At the hybrid DFT (HSE06) level, the (110) surface of zinc-blende BP (F-43m) (4.8 Å film) shows a calculated E_gap of 0.00 eV. Measurements on bulk BP (zinc blende, F-43m) find a band gap of 2.0 eV.
At the DFT-PBE level, the (10-10) Al2InN3 surface (P-3m1) (t_film = 7.9 Å) shows a calculated E_gap of 0.00 eV.
At the HSE06@PBE level, the (100) ordered Ba0.5Sr0.5F2 surface (P4/nmm) (t_film = 4.2 Å) shows a calculated E_gap of 7.70 eV.
At the DFT-PBEsol level, AgBiOTe (P4/nmm) (remark: doubtful: the gap is so narrow that the bands may be crossed or inverted) shows a calculated E_gap of 0.06 eV.
At the DFT-PBEsol level, the (11-20) GaVC2 surface (P6_3mc) (t_film = 6.6 Å) shows a calculated E_gap of 0.40 eV.
At the revPBE level, the (110) surface of CsCl-type LiAg (Pm-3m) (6.7 Å film) shows a calculated E_gap of 0.00 eV.
According to PBE0@PBE, tungsten(IV) sulfide (P6_3/mmc) has a calculated E_gap of 2.00 eV. As measured, it has a band gap of 1.4 eV (2H, bulk, indirect).
At the DFT (r2SCAN) level, the (100) Nb2CN surface (Imm2) (t_film = 4.5 Å) shows a calculated E_gap of 0.00 eV.
At the DFT-PBEsol level, wurtzite mercury(II) sulfide shows a calculated E_gap of 0.00 eV. As measured, HgS (trigonal) has a band gap of 2.0 eV (approximate value).
At the vdW-DF-cx level, a sheet of In8I5Cl3 shows a calculated E_gap of 1.83 eV.
At the hybrid DFT (HSE06) level, ScInAl2O6 (R3) shows a calculated E_gap of 5.18 eV.
At the DFT (LDA) level, Ba2Sr4PbSnO2 (P-4m2) shows a calculated E_gap of 0.00 eV.
According to DFT-PBEsol, the (110) bcc elemental potassium surface (t_film = 14.9 Å) has a calculated E_gap of 0.00 eV. In the lab, bulk K (bcc, Im-3m) shows a band gap of 0 eV (a metal, no gap).
At the hybrid DFT (HSE06) level, a free-standing 2D crystal of platinum disulphide (P-3m1) (4 ML) shows a calculated E_gap of 0.93 eV. Experiment gives PtS2 (1T layered, P-3m1) a band gap of 1.03 eV (few layers, film, 3.8 nm, 77 K, STS).
At the DFT (r2SCAN) level, the (110) aluminium nitride surface (F-43m) (t_film = 6.2 Å) shows a calculated E_gap of 3.00 eV. Measurements on bulk AlN (zincblende, F-43m) find a band gap of 5.4 eV (298 K).
At the hybrid DFT (HSE06) level, W2MoCrN4 (Cm) shows a calculated E_gap of 0.00 eV.
According to HSE06@PBE, spinel cadmium aluminum selenide has a calculated E_gap of 2.53 eV. Measurements on CdAl2Se4 (I-4) find a band gap of 3.08 eV (13 K, optical energy gap).
At the HSEsol level, Sr2TiSnO6 (Fm-3m) shows a calculated E_gap of 4.68 eV.
According to DFT (r2SCAN), SnGe3 (Cc) has a calculated E_gap of 0.00 eV.
According to DFT-PBE, Al10As2Sb5P3 (Pm) has a calculated E_gap of 0.64 eV.
According to hybrid DFT (HSE06), LaAlSe3 (R3c) has a calculated E_gap of 3.08 eV.
According to DFT (LDA), NbS2Br2 (P-1) has a calculated E_gap of 1.43 eV.
At the hybrid DFT (HSE06) level, a free-standing 2D crystal of beryllium dichloride (P-3m1) (2 ML) shows a calculated E_gap of 7.32 eV.
At the DFT (LDA) level, HfZrN2Br2 (Pmm2) shows a calculated E_gap of 1.84 eV.